a test of r2SCAN+U's magnetic order (no splitting calculated) gives La5Mo2O12 in C2 (remark: not an altermagnet) an average altermagnetic splitting ⟨ΔE⟩ from HSE06 of 0.000 eV. r2SCAN+rVV10 predicts that WSb₂F in P-1 has a net magnetic moment μ of 0.0 μB per atom. r²SCAN gives SrCO₃ in C2/c a ΔHf of -2.4 eV/atom. In the lab, SrCO3 (Pnma) shows a formation enthalpy of -2.555 eV/atom (powder, 298.15 K, acid solution calorimetry). r²SCAN predicts that TaBF₈ in P2₁2₁2₁ has a ρ_calc of 4.14 g/cm³, a ΔE vs. competing phases of -1 meV/atom and a cohesive energy Ec of 5.40 eV/atom. PBEsol+DMFT at 600 K with a fixed double counting, paramagnetic gives Mn2NbSi in Fm-3m a DMFT bandgap Eg in the PM phase of 0.0 eV, a mass renormalisation factor within DMFT of 1.77, a linear specific-heat coefficient γ (DMFT, per f.u.) of 20.8 mJ/(mol K²), a max. local √⟨m_z²⟩ (DMFT) of 2.08 μ_B and a DMFT long-time local moment along one axis in the paramagnetic state, maximum over sites of 0.71 μ_B. r2SCAN+U gives Ni₇O₈ in Cmmm a bulk modulus B0 of 184 GPa. r2SCAN+rVV10 predicts that ZrSnSiO₆ in P2₁/c has a net magnetic moment μ of 0.0 μB per atom. r²SCAN gives Ba₃YN₃ in P-3 (remark: the magnetic order is undecided) a max. atomic moment of 0.24 μ_B, a spontaneous magnetization of 0.01 T, an abs((N_↑ − N_↓)/(N_↑ + N_↓)) at EF of 33 % and an energy of the lowest non-ferromagnetic order relative to the ferromagnetic state of 0.0 meV per magnetic atom. r2SCAN+rVV10 gives Zn₂ZrS₄ in P4₁22 a net magnetic moment μ of 0.0 μB per atom. HSE06+D3 predicts that C₂₄H₂₀O₂N₈S₁₆ in P-1 has a calculated band gap of 0.7 eV. r²SCAN gives Ga3Ge2 in P-3m1 a ρ_calc of 5.67 g/cm³, a ΔE vs. competing phases of 46 meV/atom, a cohesive energy Ec of 3.21 eV/atom and an electronic DOS g(EF) of 0.22 per eV per atom. r²SCAN predicts that La₃Mg₃PtGe₂ in P-62m has a ρ_calc of 6.28 g/cm³, a ΔE vs. competing phases of -54 meV/atom and an electronic DOS g(EF) of 0.59 per eV per atom. r²SCAN predicts that WNiRu in P-6m2 has a net magnetic moment μ of 0.0 μB per atom. r²SCAN gives ScFeCo in Imma a ΔHf of -0.3 eV/atom. r²SCAN gives Bi₂Tc₂O₇ in Ima2 a ρ_calc of 8.20 g/cm³, a ΔE vs. competing phases of 17 meV/atom and a cohesive energy Ec of 4.86 eV/atom. r2SCAN+U gives Mn₄O₅(OH)₃ in P1 a bulk modulus B0 of 158 GPa. r²SCAN predicts that Sc₃O₄ in Cc has a ΔHf of -3.6 eV/atom. r²SCAN predicts that Ni₉N in P-31m has a ΔHf of 0.1 eV/atom. r2SCAN+rVV10 predicts that HfV₆Te₈ in P-3m1 has a ΔHf of -0.7 eV/atom. r²SCAN predicts that W₃Co₂Al in P2/c (remark: the magnetic order is undecided) has a max. atomic moment of 2.10 μ_B, a spontaneous magnetization of 0.32 T, an abs((N_↑ − N_↓)/(N_↑ + N_↓)) at EF of 23 % and an energy of the lowest non-ferromagnetic order relative to the ferromagnetic state of 0.0 meV per magnetic atom. r²SCAN predicts that the (111) surface plane of V₃O₄ in I4/mmm has a γ_surf of 1.1 J/m2. r²SCAN predicts that Fe7Ta3O18 in P312 has a ρ_calc of 6.04 g/cm³ and a cohesive energy Ec of 5.98 eV/atom. r²SCAN gives Cr₂GaGe in Cmcm an average volume per atom of 15 Å³ per atom. r2SCAN+rVV10 gives MgBe4Se5 in P21 a ρ_calc of 4.05 g/cm³ and a cohesive energy Ec of 4.10 eV/atom. r2SCAN+rVV10 predicts that Zn₃Sn₃P₄ in P-1 has an average volume per atom of 24 Å³ per atom. PBEsol predicts that V₇Mn₅C₄ in P4/mmm has a max. atomic moment of 0.73 μ_B, a spontaneous magnetization of 0.16 T and an abs((N_↑ − N_↓)/(N_↑ + N_↓)) at EF of 46 %. r2SCAN+rVV10 predicts that the (350) surface plane of FrCsPtSb₂ in Cmcm has a γ_surf of 0.3 J/m2. r²SCAN gives Pd₆SnGeSb in P-6 a shear elastic modulus of 40 GPa and a Young's modulus (Y) of 109 GPa. r2SCAN+D4 gives cyclododecasulfur (S) a calculated band gap of 2.3 eV. Experimentally, S (Fddd) has a band gap of 2.6 eV (300 K). r²SCAN gives BaCo₄N₂ in I4₁/amd (remark: the magnetic order is undecided) a max. atomic moment of 1.83 μ_B, a spontaneous magnetization of 0.88 T, an abs((N_↑ − N_↓)/(N_↑ + N_↓)) at EF of 67 % and an energy of the lowest non-ferromagnetic order relative to the ferromagnetic state of 2 meV per magnetic atom. r2SCAN+U gives CuSiO₃ in Cmc2₁ (remark: the magnetic order is undecided) a max. atomic moment of 0.72 μ_B, a spontaneous magnetization of 0.00 T and an energy of the lowest non-ferromagnetic order relative to the ferromagnetic state of 0.0 meV per magnetic atom. r²SCAN predicts that Ca₄Ga₅As in P3m1 has a ρ_calc of 4.22 g/cm³, a ΔE vs. competing phases of 30 meV/atom, a cohesive energy Ec of 3.31 eV/atom and an electronic DOS g(EF) of 0.11 per eV per atom.